| Crystal | Space group | Case | Method | Remark | Calculated energy gap [eV] | measured |
|---|---|---|---|---|---|---|
| Ga3AlP2Sb2 | R3m | - | HSE12s+SOC | doubtful: the gap is so narrow that the bands may be crossed or inverted | 0.11 | - |
| Ga4Te3Se3 | P1 | at 6 GPa | DFT-HSE06 | - | 1.72 | - |
| CaF2-type CoSi2 | - | under +6.75% shear between [110] and [001] | DFT-r2SCAN | - | 0.00 | - |
| Ta6C5 | C2/m | -2% biaxial strain in the (001) plane | DFT-PBEsol | - | 0.00 | - |
| CsCoS2 | Immm | -3.6% [001] uniaxial strain, lateral dimensions fixed | PBEsol+DMFT | - | 0.00 | - |
| OsGa | Pm-3m | - | HISS | - | 0.00 | - |
| Pb2STe | R-3m | - | DFT (LDA) | - | 0.28 | - |
| PbZnSe2 | Cm | cell parameters taken from CdZnSe2 | DFT-r2SCAN | - | 1.55 | - |
| CsZnAs | C2/m | 4 GPa | MS0 | - | 1.13 | - |
| wolframite-type NiMoO4 | P2/c | -1% biaxial strain parallel to (001) | DFT-r2SCAN | not the ground state | 1.21 | unstrained NiMoO4 (P2/c): band gap 1.7 eV (polycrystal, 295 K, optical reflectance edge) |
| B2PN | R3m | - | DFT-r2SCAN | - | 0.56 | - |
| ScTi5Ru2Al4 | I4mm | - | DFT-r2SCAN | - | 0.00 | - |
| RhNbO4 | I41md | - | DD-RSH-CAM+SOC | - | 3.19 | - |
| WSi5C6 | P3m1 | - | DFT-HSE06 | - | 0.00 | - |
| Ba4AuGa | P4/mmm | - | WC | - | 0.00 | - |
| CuSeO3 | P-1 | on the lattice of AgSeO3 | HSE06+D3(BJ) | - | 2.75 | unstrained CuSeO3 (phase not stated): band gap 3.9 eV |